* Mn2Ni2PdCu intermetallic (I4/mmm), I4/mmm chemical order, 67% hetero-pairs: PET-OMat-S (machine-learned potential) E_f -0.06 eV/atom
* Sc4AuCu2Zn intermetallic (R-3m): PET-MAD-S 1.6 (machine-learned potential) E_f -0.47 eV/atom
* W4Ni3 intermetallic (P6/mmm): DFT (r2SCAN) E_f 0.10 eV/atom
* TaWAs2 (Imm2): MACE-MPA-0 (machine-learned potential) E_f -0.18 eV/atom
* Pb2ZrSnO6 (lead zirconium tin oxide) (Pm): DFT (LDA) (remark: doubtful: it includes the strain energy of another functional's geometry) E_f -2.26 eV/atom
* NbMoN2 (niobium molybdenum nitride) (P-6m2): DFT-PBEsol E_f -0.89 eV/atom
* IrGa intermetallic (R-3m): PET-MAD-S 1.6 (machine-learned potential) E_f -0.40 eV/atom; vs measured: IrGa (Pm-3m): formation enthalpy = -86.6 kJ/mol (give or take 0.019, by direct synthesis calorimetry)
* LiAlTiSe4 (lithium aluminum titanium selenide) (I-4): DFT-PBEsol E_f -0.92 eV/atom
* ScAu6Zn (P4/mmm): hybrid DFT (HSE06) E_f -0.33 eV/atom
* Sr4Zn3Si (strontium zinc silicide) (Pmm2): DFT (r2SCAN) E_f -0.28 eV/atom
* Sr2Si3O8 (C2/m): MS2 (remark: doubtful: it includes the strain energy of another functional's geometry) E_f -2.91 eV/atom
* CdYCu4 intermetallic (F-43m): DFT (LDA) E_f -0.27 eV/atom
* BaAg2SnSe4 (barium silver tin selenide) (I-42m): mBEEF E_f -0.81 eV/atom
* NaAc2FeSe6 (Fm-3m): hybrid DFT (HSE06) (remark: doubtful: it includes the strain energy of another functional's geometry) E_f -1.13 eV/atom
* Au6Ag5 intermetallic (Immm): MACE-MPA-0 (machine-learned potential) E_f -0.01 eV/atom
* CdGaPTe (R3m): MS-PBEl E_f -0.24 eV/atom
* AuSbTe (C2/c): DFT-PBEsol (remark: doubtful: it relaxed to a cell whose proportions differ from the given one's by over 8%) E_f -0.12 eV/atom
* ordered ScTe0.5S0.5 (P4/mmm): RPA@r2SCAN E_f -1.49 eV/atom
* PaAsTe (P4/nmm): DFT-PBEsol E_f -0.86 eV/atom
* Ca4Au3Sb (calcium gold antimonide) (I4/mmm): PET-MAD-S 1.6 (machine-learned potential) E_f -0.91 eV/atom
* Rh2CoAl2 intermetallic (I4/mmm): PET-OMat-S (machine-learned potential) E_f -0.44 eV/atom
* PbTe3 (P4/nmm): SG4 E_f -0.12 eV/atom
* AuTlBr4 (C2/m): rev-vdW-DF2 E_f -0.62 eV/atom
* HfW3Se5Te3 (P3m1): rVV10 E_f -0.25 eV/atom